Calculated properties

GGA-PBEsol predicts that rock-salt InAs (space group Fm-3m) has a volume of 22.5 Å³/atom. Experimentally, InAs (F-43m) has a volume of 27.79 Å³/atom (diffraction).

r²SCAN gives a (001) film of Sc5Si2Te2 (about 11 Å thick (on the ordered crystal's own axes)) a density of states within about 0.2 eV of the Fermi level of 0.915 states/eV per atom.

GGA-PBEsol gives Mg4PdBi (space group C2/c, monoclinic) a density of states within about 0.4 eV of the Fermi level of 0.343 states/eV per atom.

rVV10 predicts that a 2D form of Hf2PtS3Se3 (space group Cm, monoclinic) (number of layers: 2) (remark: doubtful) has an electron affinity of 4.97 eV.

r²SCAN predicts that the Pt2AuAg8(001) surface (space group C2/m, monoclinic) (d_slab = 18.3 Å) has a surface energy of 1.44 J/m2.

mBEEF gives the In4SnTe5(110) surface (space group I4/mmm, tetragonal) (d_slab = 12.4 Å) (remark: doubtful: it includes the strain energy of another functional's geometry) a surface energy of 0.13 J/m2.

GGA-PBEsol predicts that the ordered Sn0.5Si0.5O2(010) surface (space group Cmmm, orthorhombic) (d_slab = 9.7 Å) has a computed band gap of 1.38 eV.

r²SCAN predicts that a neutral germanium vacancy defect (site 2 of 2) in Rb3KZn2Ge2 (space group Pm, monoclinic) (simulation box of 32 atoms) has a largest spin moment on one atom of 0.039 μB.